Simulation summary

Q: What does PBEsol+SOC give for In2Al2Sb3N in Cmm2?
A: The density of states within about 0.4 eV of the Fermi energy is 0.331 states/eV per atom.

Task: estimate the DFT-PBEsol result for Sc substituting for Nb (site 2 of 2) in NbSiC2 in P3m1 (1 in 8) (remark: doubtful: it includes the strain energy of another functional's geometry).
Answer: energy of substitution -0.1 eV

Q: What does PET-OMat-S (machine-learned potential) give for germanium dioxide in I4_1/amd?
A: The cell volume per atom is 11 A^3/atom.
When GeO2 (P42/mnm) is measured, the volume is 9.26 Å³/atom (diffraction).

Q: What does PBE+D3(BJ) give for Se7S in Cm?
A: The ρ is 5.326 g/cm^3, the nearest-neighbor distance averaged over all atoms is 2.418 Å, the lattice constant a is 8.324 Å, the b lattice parameter is 5.380 Å, the c is 8.144 Å and the angle β between the conventional lattice vectors a and c is 90.25 °.

Task: estimate the DFT-PBE result for GaAl2P2As(11-20) surface in P3m1 (7.9 Å thin film).
Answer: E_vac − E_CBM 4.2 eV

Task: estimate the DFT-PBEsol result for the (110) surface of zinc-blende SiGe in F-43m (5.9 Å film, hydrogen-capped).
Answer: calculated direct gap Eg,dir 1.441 eV

Q: What does PET-OMAD-S (machine-learned potential) give for PdPtAs4 in P-1?
A: The ΔEf is -0.3 eV atom⁻¹.

Task: estimate the DFT (LDA) result for an antimony substitutional on silicon (site 3 of 4) in Ge2Si in P3m1 (substitution level 1/12) (remark: doubtful: it includes the strain energy of another functional's geometry).
Answer: energy of substitution 0.9 eV

Task: estimate the DFT (LDA) result for GaB3Sb4 in P-43m.
Answer: cell volume per atom 20 A^3/atom

Task: estimate the rSCAN result for Co6TiSi3Ge3 in P3m1 (remark: doubtful: it includes the strain energy of another functional's geometry).
Answer: ΔEf -0.3 eV atom⁻¹

Q: What does DFT-PBEsol give for a neutral In-on-Ga antisite in In3GaPSb3 in Amm2 (32-atom cell, from the pure elements)?
A: The E_f is 0.2 eV.

Task: estimate the PET-OMAD-S (machine-learned potential) result for B1 aluminum arsenide(001) surface (13.1 Å thin film).
Answer: surface energy γ 0.5 J/m2

Q: What does DFT (LDA) give for NiPtSi in P-62m (remark: doubtful: it includes the strain energy of another functional's geometry)?
A: The alloy formation enthalpy from the P-62m parent compounds Pt2Si and Ni2Si is 43.96 meV per atom.

Task: estimate the PET-OMat-S (machine-learned potential) result for a gallium substitutional on germanium in ordered YTiGe0.5Si0.5 in P4mm (substitution level 1/4).
Answer: energy of substitution 0.9 eV

Q: What does DFT (LDA) give for a sheet of ordered W0.5Mo0.5Te2 in Pmma (2 layers thick)?
A: The energy of cleavage is 0.3 J/m2.

Q: What does DFT-PBEsol give for a tantalum substitutional on zirconium in Zr2Hf2CN3 in R-3m (substitution level 1/8)?
A: The density of states within about 0.4 eV of the Fermi energy is 0.275 states/eV per atom.

Task: estimate the DFT-r2SCAN result for the neutral hydrogen interstitial in RhRu11 in Amm2 (36-atom host supercell).
Answer: maximum change in position of a host atom 0.036 Å

Task: estimate the DFT (LDA) result for the (100) surface of TiIrO4 in Cmmm (12.7 Å film).
Answer: work function Φ 6.1 eV

Task: estimate the DFT-PBE result for a neutral Li interstitial in ZnGeAs2 in R3m (28-atom cell).
Answer: density of states within about 0.4 eV of the Fermi energy 0.154 states/eV per atom

Q: What does SevenNet-0 (machine-learned potential) give for the (11-20) surface of InGa2Al2Sb5 in R3m (6.7 Å film)?
A: The surface energy γ is 0.4 J/m2.

Task: estimate the DFT-PBE result for ordered Ga0.5Sc1.5BN3 in Cm.
Answer: cell volume per atom 12 A^3/atom

Task: estimate the HSE06@PBE result for ordered Na0.5Li0.5SbSe2(010) surface in Cm (14.3 Å thin film).
Answer: E_vac − E_CBM 4.4 eV

Q: What does HSE06@PBE give for β-yttrium disilicate(110) surface (16.3 Å thin film)?
A: The ionisation energy is 7.6 eV.

Q: What does rev-vdW-DF2 give for a sheet of α-SnSe in Pnma (3 layers)?
A: The harmonic mean of the directional hole effective masses is 0.220 m0.